[SCAN+rVV10] Ga2TeSe in P-6m2: atomic volume = 28 A^3/atom
[HSE06 hybrid DFT] scandium(III) telluride in Fddd: atomic volume = 30 A^3/atom; vs expt.: volume 29.41 Å³/atom (298 K, diffraction)